Calculated properties

PET-OMat-S (machine-learned potential) predicts that CsKCa2As2 in P4mm (remark: without LO-TO splitting) has an ω_max(Γ) of 210 1/cm.
DFT (r2SCAN) predicts that Rb2CaHgF6 in Fm-3m (remark: without LO-TO splitting) has an ω_max(Γ) of 498 1/cm.
DFT (PBEsol) gives V2Pt3 in Cmcm (remark: without LO-TO splitting) an ω_max(Γ) of 266 1/cm.
PET-OMAD-S (machine-learned potential) predicts that CdC2N2S2 in C2/c (remark: without LO-TO splitting) has an ω_max(Γ) of 2032 1/cm.
PET-OMat-S (machine-learned potential) gives YMnIn in C2/m (remark: without LO-TO splitting) an ω_max(Γ) of 318 1/cm.
MACE-MPA-0 (machine-learned potential) gives CoNiAs in P4/nmm (remark: without LO-TO splitting) an ω_max(Γ) of 305 1/cm.
GFN1-xTB (tight binding) predicts that SnSi5Ge6 in C222 (remark: without LO-TO splitting) has an ω_max(Γ) of 349 1/cm.
PET-OMat-S (machine-learned potential) gives La4SnSe3 in I4/mmm (remark: without LO-TO splitting) an ω_max(Γ) of 169 1/cm.
hybrid DFT (HSE06) predicts that Li3YAs2 in P-3m1 (remark: without LO-TO splitting) has an ω_max(Γ) of 448 1/cm.
DFT (PBEsol) gives MgGa2 in I4/mmm (remark: without LO-TO splitting) an ω_max(Γ) of 207 1/cm.
DFT (PBEsol) predicts that W3GaC2 in P63/mmc (remark: without LO-TO splitting) has an ω_max(Γ) of 663 1/cm.
PET-OMat-S (machine-learned potential) gives Cu6AlGe in P4/mmm (remark: without LO-TO splitting) an ω_max(Γ) of 279 1/cm.
PET-MAD-S 1.6 (machine-learned potential) predicts that Pd6PTe2 in I4mm (remark: without LO-TO splitting) has an ω_max(Γ) of 223 1/cm.
PET-OMAD-S (machine-learned potential) predicts that KAuH2S2 in Pm (remark: without LO-TO splitting) has an ω_max(Γ) of 2494 1/cm.
Experiment gives Nb2O5 (H, P2/m) a highest zone-centre phonon of 995 cm⁻¹ (298 K). DFT (PBEsol) gives M-niobia (remark: without LO-TO splitting) an ω_max(Γ) of 999 1/cm.
DFT (PBEsol) gives TaW3Ir2 in Cmmm (remark: doubtful: it relaxed to a cell whose proportions differ from the given one's by over 8%; without LO-TO splitting) an ω_max(Γ) of 231 1/cm.
MACE-MPA-0 (machine-learned potential) gives Pt5Cu2Ni in R-3m (remark: without LO-TO splitting) an ω_max(Γ) of 212 1/cm.
PET-OMat-S (machine-learned potential) gives neptunium phosphide (NpP) in P63/mmc (remark: doubtful: it relaxed to a cell whose proportions differ from the given one's by over 8%; without LO-TO splitting) an ω_max(Γ) of 247 1/cm.
PET-OMAD-S+D3(BJ) (machine-learned potential) gives C8H6I4 in P-1 (remark: without LO-TO splitting) an ω_max(Γ) of 3064 1/cm.
SevenNet-l3i5 (machine-learned potential) predicts that Zr2Mo2C3N in R-3m (remark: without LO-TO splitting) has an ω_max(Γ) of 666 1/cm.
DFT (PBEsol) gives CaZrSeO6 in P312 (remark: without LO-TO splitting) an ω_max(Γ) of 673 1/cm.
In experiments on InSe (P63/mmc) at ambient pressure, the highest zone-centre phonon is 227 cm⁻¹ (micro-Raman at room temperature). HSE06+D3 gives β-indium(II) selenide in P63/mmc (under 2 GPa) (remark: without LO-TO splitting) an ω_max(Γ) of 239 1/cm.
GFN1-xTB (tight binding) predicts that Bi8Te3 in R-3m (remark: without LO-TO splitting) has an ω_max(Γ) of 173 1/cm.
DFT (PBEsol) predicts that Fe3GaCd2 in P4/mmm (remark: without LO-TO splitting) has an ω_max(Γ) of 256 1/cm.
hybrid DFT (HSE06) predicts that Sc4RhAg3 in P4/mmm (remark: without LO-TO splitting) has an ω_max(Γ) of 251 1/cm.
DFT (PBEsol) gives NbMo4Co in F-43m (remark: not the ground state; without LO-TO splitting) an ω_max(Γ) of 331 1/cm.
PET-OMat-S (machine-learned potential) gives TaFeAs in P-62m (remark: without LO-TO splitting) an ω_max(Γ) of 292 1/cm.
DFT (PBEsol) predicts that Sc2CoAl in P4/mmm (remark: without LO-TO splitting) has an ω_max(Γ) of 286 1/cm.
MACE-MPA-0 (machine-learned potential) gives Pb5TaSb3O15 in P3m1 (remark: without LO-TO splitting) an ω_max(Γ) of 788 1/cm.
In experiments on unstrained Zn2GeO4 (R-3), the highest zone-centre phonon is 802 cm⁻¹ (micro-Raman). hybrid DFT (HSE06) predicts that Zn2GeO4 in R-3 (-2% uniaxial strain along [0001]) (remark: without LO-TO splitting) has an ω_max(Γ) of 816 1/cm.
Stillinger-Weber (force field) gives Cd5ZnSe4Te2 in P3m1 (remark: without LO-TO splitting) an ω_max(Γ) of 300 1/cm.
hybrid DFT (HSE06) predicts that HfNiC2 in P4/nmm (remark: without LO-TO splitting) has an ω_max(Γ) of 1288 1/cm.